With HSE06, we obtain for lead at the germanium position in tetragonal germanium dioxide (doped with 12.5% lead) a length of lattice vector a of 4.491 Å, a unit-cell edge length c of 2.921 Å, an avg. dopant–NN distance (6 neighbors) of 2.078 Å and an atomic volume change ΔΩ/Ω0 of 5.928 %. Calculations on the CaCu₈As₄(101) surface (No. 87) (7.1 Å thin film) with r2SCAN yield a calculated band gap Eg of 0.00 eV. With optB88-vdW, we obtain for the SrHN(001) surface (No. 63) (16.3 Å thin film) a calculated direct gap Eg,dir of 1.474 eV. With HSE06, we obtain for bismuth at the silicon position in wurtzite-stannite Cu₂CdSiSe₄ (1-in-4 replacement) (remark: doubtful: it includes the strain energy of another functional's geometry) an energy of substitution of 2.04 eV. With PBEsol, we obtain for Zr3TiTa2Ge4 (Amm2) a polycrystalline shear wave velocity of 3.255 km/s and a Debye characteristic temperature from elastic data of 414.9 K. Calculations on a neutral indium antisite on the gallium site in famatinite-type In₃GaAs₄ (periodic cell with 32 atoms) with HSEsol yield a calculated max. energy gap near EF of 0.468 eV and a calculated E_LUMO − E_HOMO of 0.468 eV. When undoped In0.75Ga0.25As (alloy, F-43m) is measured, the band gap is 0.57 eV (12 K, band-to-band photoluminescence peak). Calculations on Sb4As2S3Se6 (P-1) with r2SCAN+D3(BJ) yield a direction-averaged hole mass mh (harmonic mean) of 0.291 m_0, a median ħω of optical transitions of 2.560 eV and an enthalpy of mixing ΔH_mix from the R3̄m end members Sb₂SSe₂ and As₂SSe₂ of -1.359 meV per atom. Calculations on Ru8Si3Ge (Pm) with BEEF-vdW yield an average volume per atom of 13.5 Å^3/atom. Calculations on UNi4Pt (R3m) with HISS yield an average DOS within approximately ±0.4 eV of the Fermi level of 0.549 states/eV per atom. Calculations on Pb₃CdSSe₃ (No. 8) with PBEsol yield an average volume per atom of 26.1 Å^3/atom. Calculations on Ni substituting for Rh in InRhF6 (R-3) (1 in 4) with DD-RSH-CAM yield a calculated E_LUMO − E_HOMO of 4.571 eV and a largest on-site spin moment of 2.570 μ_B. Calculations on titanium at the niobium position in Nb₂Pt₉Au (No. 123) (1-in-8 replacement) with HSE06 yield an average DOS within approximately ±0.4 eV of the Fermi level of 0.389 states/eV per atom. With optPBE-vdW, we obtain for the TiTa₂W₄(001) surface (No. 12) (21.3 Å thin film) an average DOS within approximately ±0.2 eV of the Fermi level of 0.774 states/eV per atom. Calculations on the Ba₂Pt₆GaAs(112̄0) surface (No. 166) (6.7 Å thin film) with PBEsol yield a calculated band gap Eg of 0.00 eV. With PET-OMat-S (machine-learned potential), we obtain for chlorine at the carbon position in dimagnesium carbide (No. 225) (1-in-16 replacement) an energy of substitution of 0.85 eV. Calculations on Pt2GeSi2 (P-1) with HSE06 yield an average DOS within approximately ±0.4 eV of the Fermi level of 0.252 states/eV per atom. Calculations on the Zr₂MoGe₂(100) surface (No. 127) (10.2 Å thin film) with vdW-DF3-opt2 (remark: doubtful: it includes the strain energy of another functional's geometry) yield a surface formation energy of 2.46 J/m2. Calculations on hydrogen at the oxygen position in scheelite-type zirconium silicate (1-in-16 replacement) with LDA yield a calculated max. energy gap near EF of 3.449 eV and a calculated E_LUMO − E_HOMO of 0.061 eV. Experiment gives undoped ZrSiO4 (body-centred tetragonal, I41/amd) a band gap of 6.5 eV (approximate experimental value). With BEEF-vdW, we obtain for cadmium at the gold position (next to 9 Au and 3 Cu) in Au₃Cu₂ (No. 166) (1-in-21 replacement) an average DOS within approximately ±0.4 eV of the Fermi level of 0.309 states/eV per atom. Calculations on a neutral gallium interstitial in CsSnGaF₆ (No. 1) (periodic cell with 27 atoms) with N12 yield a net magnetic moment of the simulation cell (spin only) of 1 μ_B and a largest on-site spin moment of 0.239 μ_B. With LDA, we obtain for the (100) surface of Ca3Ag2F8 (P2/m) (13.3 Å film) (remark: doubtful: the result may owe much to the strain of another method's geometry) an ionization potential (IP) of 6.04 eV. Calculations on the Ba₂Au₃(112̄0) surface (No. 166) (11.9 Å thin film) with HSE06 yield a calculated band gap Eg of 0.00 eV. Calculations on BaZnS₂ (No. 84) with MACE-MPA-0 (machine-learned potential) yield an elastic stiffness c44 of 11.83 GPa, a highest Γ-point phonon frequency of the simulation cell of 264.6 cm⁻¹, a Poisson's ratio (Hill) of 0.302, a longitudinal wave velocity of the polycrystalline aggregate of 3.392 km/s, a polycrystalline shear wave velocity of 1.806 km/s and a Debye characteristic temperature from elastic data of 186.7 K. Calculations on a neutral vacant yttrium site in Y₆In₂NO (No. 225) (periodic cell with 40 atoms) with r2SCAN yield an average DOS within approximately ±0.4 eV of the Fermi level of 0.476 states/eV per atom.